Formula, Space group, System, measured, Theory, Remark, Result
Zr2ScN3, P-3m1, spin-orbit: if heavy, -, r2SCAN meta-GGA, -, "line resistivity at 8 nm linewidth and 300 K (square cross-section, r2SCAN with any spin-orbit coupling correction) 25.5 μΩ·cm"
AlRb6Sb3, P2_1/m, -, -, r2SCAN meta-GGA, -, shear modulus G 7 GPa; Young's modulus 19 GPa
CdMg2TeSe2, Cmc2_1, -, -, phonons at Γ and the response to a field (r2SCAN+rVV10), -, static dielectric constant used in AMSET 7.9; effective energy of the polar optical phonons 30 meV
2H-SnS2, P-3m1, "carriers: electrons, per-atom: 0.05", -, r2SCAN meta-GGA, -, "r2SCAN superconducting Tc for n-type doping of 0.05 electrons/atom 5.7 K; superconducting critical temperature Tc at an electron doping of 0.05 per atom (anisotropic theory, r2SCAN) 5.7 K; e-ph coupling parameter for 0.05 excess electrons per atom using the r²SCAN functional 0.62; Allen-Dynes logarithmic average frequency ωln for n-type doping of 0.05 carriers per atom, calculated with r2SCAN 20.9 meV"
stannite HgCu2GeTe4, -, -, -, r2SCAN meta-GGA, without scattering by electrons, "lattice contribution to the thermal conductivity along a at 300 K (Boltzmann transport, r2SCAN functional) 2.85 W/m-K; b-axis lattice thermal conductivity at 300 K from the Boltzmann transport equation with r2SCAN 2.85 W/m-K; c-axis lattice thermal conductivity at 300 K from the Boltzmann transport equation with r2SCAN 2.27 W/m-K; directionally averaged lattice thermal conductivity κl at 300 K for a monoisotopic composition (Peierls–Boltzmann equation, r2SCAN) 2.68 W/m-K; largest eigenvalue of κ_lat (r2SCAN, phonon BTE, T = 300 K) 2.85 W/m-K"
wulfenite (MoPbO4), I4_1/a, -, -, HSE06 hybrid DFT, -, calculated minimum direct band gap 3.88 eV; calculated band gap including spin-orbit coupling 3.59 eV
Sn3WO6, R-3, -, -, r2SCAN meta-GGA, -, heat of formation -1.7 eV per atom
Li2SiS3, Cmc21, -, -, r2SCAN+rVV10, -, shear modulus G 19 GPa; Young's modulus 49 GPa
W2Ti2C3, R-3m, -, -, "r2SCAN, from the Fermi surface", -, direction-averaged plasma frequency 4.79 eV
LaSc4Cu5, P4/mmm, -, -, r2SCAN meta-GGA, -, density 5.83 g/cm^3; energy above the convex hull of competing phases 23 meV/atom; cohesive energy 4.18 eV per atom; Fermi-level density of states 0.64 per eV per atom
Ni3O5B, Pbam, -, -, r2SCAN+U, -, density 5.41 g/cm^3; energy above the convex hull of competing phases -28 meV/atom; Fermi-level density of states 0.13 per eV per atom
Cu3AsSe4, I-42m, -, -, r2SCAN meta-GGA, -, bulk modulus B0 69 GPa
Ti2GeSi, P2_1/m, -, -, isotropic Eliashberg theory in r2SCAN, -, superconducting critical temperature Tc from the isotropic Eliashberg equations 0.0 K
CuMgAs, P4/nmm, -, -, "r2SCAN with the gap of HSE06, with independent particles", -, thin-film extinction coefficient (k) at λ = 193 nm 2.66; real part of the film's complex refractive index at 193 nm 1.59
Tl3S2, Pm, -, -, HSE06 with spin-orbit coupling, -, HSE06 single-axis weight of the spin polarisation at the bottom of the conduction band 65 %; conduction-band-edge spin splitting calculated with HSE06 36 meV; bandgap calculated using HSE06 with SOC 0.40 eV; VBM spin splitting (HSE06) 79 meV; CBM k-linear spin-splitting strength (HSE06+SOC) 0.50 eV Å; overall single-axis fraction of the CBM spin texture (HSE06) 65 %
BeAg2SiTe4, I-42m, "gap: HSE06, wavelength: 589, thickness: 500", -, r2SCAN with independent particles and HSE06's gap, -, spread of the absorption onset energy E_onset between polarisations 0.45 eV; abs. coeff. (589 nm) 6.04 per μm; theoretical maximum solar cell efficiency for a film 500 nm thick 23.8 %; independent-particle electronic dielectric constant 8.76
Ni2Sc6Si, Immm, -, -, "r2SCAN, for the best-conducting or the mean polarisation", above a zero of ε1 at 0.99 eV that is too damped to count, lowest plasmon energy (best-conducting or mean polarization) 14.19 eV
In10CaO16, R3m, -, -, r2SCAN meta-GGA, -, "largest eigenvalue of κ_lat (r2SCAN, phonon BTE, T = 300 K) 5.86 W/m-K"
Si7C, P-43m, -, -, HSE06 hybrid DFT, -, calculated band gap Eg 0.2 eV
dimorphite (As4S3), Pnma, -, volume = 26.08 Å³/atom (diffraction), r2SCAN+rVV10, -, V/N 26 Å³ per atom
Hf(SO4)2, Pnma, -, -, r2SCAN meta-GGA, -, bulk modulus B0 88 GPa
CaIr2P2, P3221, -, -, phonons at Γ and the response to a field (r2SCAN+rVV10), -, static dielectric constant used in AMSET 43.9; effective energy of the polar optical phonons 28 meV
Mn3KO6, Cm, temperature: 300, -, r2SCAN+U, without scattering by spins, "phonon thermal conductivity κph in the direction where it is highest, from the Boltzmann equation with r2SCAN+U at 300 K 14.52 W/m-K; orientation-averaged κph at 300 K with all elements monoisotopic (Boltzmann transport, r2SCAN with a Hubbard U correction) 9.64 W/m-K; lattice thermal conductivity along the a axis at 300 K from the Boltzmann transport equation with r2SCAN+U 12.57 W/m-K; κ_lat,b (300 K, BTE, r²SCAN+U) 14.52 W/m-K; c-axis lattice thermal conductivity at 300 K from the Boltzmann transport equation with r2SCAN+U 2.34 W/m-K"
SnAl2MgAs4, I-42m, (211) face, -, r2SCAN+rVV10, -, surface energy σ 1.0 J/m2